PET-OMat-S (machine-learned potential) gives a neutral H interstitial in WN [P3m1] (36-atom cell, N-rich) an E_f of 0.12 eV. r2SCAN gives P_N (site 2 of 2) in ScAl5N6 [C2/m] (1 in 18) a cell length a of 5.171 Å, a cell parameter along the b axis of 8.889 Å, a c of 5.157 Å, an average bond length at the dopant site (6 nearest neighbors) of 2.269 Å and a change in average atomic volume of 5.300 %. r2SCAN predicts that SrCaTi2O6 [I-42m] has a computed maximum gap around the Fermi energy of 2.602 eV and a computed occupied-unoccupied gap of 2.602 eV. PBE+D3(BJ) gives a nanosheet of Ta2MoReS8 [Cm] (2 layers) an average nearest-neighbour interatomic distance of 2.414 Å, a thickness between the outermost atoms of 9.155 Å and a mean interlayer d-spacing of 5.969 Å. PBE gives rock-salt rubidium fluoride a computed bandgap energy of 5.51 eV. When it is measured, the band gap is 10.3 eV. RPBE gives Ru3Ga [P6_3/mmc] a density of electronic states g(E) within roughly 0.2 eV on either side of the Fermi level of 1.347 states/eV per atom, a spin polarization P close to the Fermi level of 16.31 % and a largest local spin magnetic moment μ_spin of 0.261 μ_B. PET-OMat-S (machine-learned potential) gives the (111) surface of L12 Fe3Ni [Pm-3m] (4.0 Å film) a surface energy γ of 2.20 J/m^2. PBE+D4 gives wurtzite GaN [P63mc] a computed bandgap energy of 1.91 eV. Experiment gives GaN (P63mc) a band gap of 3.39 eV (2H, direct). PET-MAD-S 1.6+D3(BJ) (machine-learned potential) predicts that AlGa3N4 [Amm2] has a heat of formation of -0.96 eV per atom. PBE predicts that Cu2As [P4/nmm] has a heat of formation of 0.01 eV per atom. PET-OMAD-S (machine-learned potential) gives a nanosheet of Ga8TeSe3S4 a mixing enthalpy ΔH_mix with respect to Ga2SeS and Ga2TeS in the same 2D structure of 2.924 meV/atom. PBEsol+D3(BJ) predicts that the (010) surface of Sn2SiGe3 [Cm] (4.2 Å film, hydrogen-capped) (remark: doubtful: it includes the strain energy of another functional's geometry) has an excess energy per unit surface area vs. the bulk and free H2 molecules of 0.519 J/m^2. PBEsol predicts that Al_Si (site 1 of 4) in GeSi2N4 [Pm] (1 in 12) (remark: doubtful: the moment doesn't fit the electron count, so bands are partly filled on this k-mesh) has a computed maximum gap around the Fermi energy of 3.400 eV and a computed occupied-unoccupied gap of 0.000 eV. PET-OMat-S (machine-learned potential) gives InGaAl2Sb3As [Pm] a heat of formation of -0.18 eV per atom. WC gives the (001) surface of nickel disulphide [Pnma] (5.5 Å film) (remark: doubtful: it includes the strain energy of another functional's geometry) a surface energy γ of 0.57 J/m^2. HSE06 gives the (100) surface of Cs2CuNbSe4 [Fddd] (5.7 Å film) a VBM depth below vacuum of 4.36 eV. WC gives the (001) surface of rock-salt titanium(III) nitride [Fm-3m] (10.5 Å film) a density of electronic states g(E) within roughly 0.2 eV on either side of the Fermi level of 0.412 states/eV per atom. rSCAN predicts that As_Si (next to 1 Si and 3 Sn) in SnSi2 [P-3m1] (1 in 16) has a computed occupied-unoccupied gap of 0.000 eV. HSE06@PBE gives a nanosheet of Hf2ZrSe6 [P-31m] (1 layer) a computed direct gap Eg,dir of 2.293 eV. revTPSS predicts that the (11-20) surface of Cd2SSe [P3m1] (8.6 Å film) (remark: doubtful: it includes the strain energy of another functional's geometry) has a surface energy γ of 0.26 J/m^2. revTPSS gives LaBi2FeO6 [R3] a largest local spin magnetic moment μ_spin of 3.968 μ_B. PBE gives Cd substituting for B in calcite-type GaBO3 [R-3c] (1 in 8) a computed maximum gap around the Fermi energy of 2.527 eV and a computed occupied-unoccupied gap of 0.000 eV. PBEsol gives the (100) surface of LuNi2B2C [I4/mmm] (3.4 Å film) a surface energy γ of 2.44 J/m^2. PBE predicts that the (010) surface of NbWMo [Fmm2] (4.5 Å film) has a WF of 4.66 eV.